Task: estimate the HSE06 result for GaAl2As3 (P3m1) (+1.2% biaxial strain in the (0001) plane).
Answer: computed smallest direct gap 1.850 eV, hole mass (harmonic mean over directions) 0.239 m_e, energy relative to the unstrained cell 3.185 meV/atom and mean in-plane stress, positive in tension 2.025 GPa

Q: What does B1WC give for CCl2F2 (Fdd2)?
A: The computed smallest direct gap is 7.487 eV.

Q: What does LDA give for Mg6S2Se3Te (Pm)?
A: The computed smallest direct gap is 1.538 eV.

Q: What does PBEsol+U give for Bi1 Mn2 Na3 O6 (C2/m, #12)?
A: The computed smallest direct gap is 1.226 eV.

Experiment gives C18H12 (C2/c) at ambient pressure an optical gap of 3.3 eV (20 K, transmission EELS).
Q: What does rVV10 give for chrysene (C<sub>18</sub>H<sub>12</sub>) (at 0.5 GPa)?
A: The computed smallest direct gap is 2.326 eV.

Task: estimate the DD-r²SCANH result for Ba2Pb4TiO8 (I4/mmm).
Answer: computed smallest direct gap 1.389 eV and median energy of the optical transitions 5.353 eV

Q: What does r²SCAN give for Ba6 Ge1 O2 Si1 (I-42m, #121) (+1.5% uniaxial strain along [110])?
A: The computed smallest direct gap is 0.210 eV.

Task: estimate the DD-r²SCANH result for Ca1 F6 Na1 Sc1 (P3, #143) (on the lattice of NaCaYF6).
Answer: computed smallest direct gap 11.72 eV

Task: estimate the LAK result for CdMgSe2 (P3m1) (+3.6% shear strain between [11-20] and [1-100]).
Answer: computed smallest direct gap 2.066 eV

In the lab, unstrained MgTe (F-43m) shows a band gap of 3.67 eV (2 K).
Task: estimate the LDA result for magnesium telluride (MgTe) (Fm-3m, #225) (+1% uniaxial strain along [001]).
Answer: computed smallest direct gap 2.257 eV

Task: estimate the MN12-SX result for 2H delafossite copper aluminum oxide.
Answer: computed smallest direct gap 4.043 eV

Task: estimate the evGW0@r²SCAN result for lithium hydrosulfide (LiHS) (Pmc2<sub>1</sub>, #26).
Answer: computed smallest direct gap 6.329 eV

Q: What does HSE06 give for Pb3 S2 Se4 Zn3 (Cm, #8)?
A: The computed smallest direct gap is 1.822 eV.

Task: estimate the HSE06 result for Ag2 Cu1 S3 Se1 V1 (Cm, #8).
Answer: computed smallest direct gap 1.972 eV and hole mass (harmonic mean over directions) 0.911 m_e

In experiments on Ga0.2In0.8Sb (alloy, F-43m), the band gap is 0.23 eV (polycrystal, 300 K, electrical and optical).
Q: What does r²SCAN give for Ga1 In4 Sb5 (I-4, #82) (remark: doubtful: the gap is so narrow that the bands may be crossed or inverted)?
A: The computed smallest direct gap is 0.070 eV.

Q: What does HSE06 give for Si1 Sn1 (I-4, #82) (+1.6% biaxial strain in the (001) plane)?
A: The computed smallest direct gap is 1.251 eV, the energy relative to the unstrained cell is 4.837 meV/atom and the mean in-plane stress, positive in tension is 1.767 GPa.

Task: estimate the PBE0 result for Zn2PbSe4 (I-4).
Answer: computed smallest direct gap 1.430 eV

Task: estimate the rSCAN result for AgPS (Pnma).
Answer: computed smallest direct gap 0.423 eV

Task: estimate the HSE12 result for post-perovskite CaPtO<sub>3</sub>.
Answer: computed smallest direct gap 3.676 eV

Task: estimate the DSH result for PbTa2O2F8 (P-1) (on the lattice of PbV2O2F8).
Answer: computed smallest direct gap 7.799 eV

Task: estimate the GW (G0W0@r²SCAN) result for trirutile-type lithium hexafluorotitanate (+0.8% biaxial strain in the (100) plane).
Answer: computed smallest direct gap 8.770 eV

Q: What does HSE06+D3(BJ) give for C14H4I6N4 (P-1)?
A: The computed smallest direct gap is 2.320 eV.

Task: estimate the GGA-PBEsol result for PdSiSe (Pca21) (on the lattice of PdSiS).
Answer: computed smallest direct gap 0.972 eV

Q: What does GW (G0W0@r²SCAN) give for aluminum niobate (AlNbO<sub>4</sub>) (P2<sub>1</sub>2<sub>1</sub>2, #18)?
A: The computed smallest direct gap is 4.213 eV.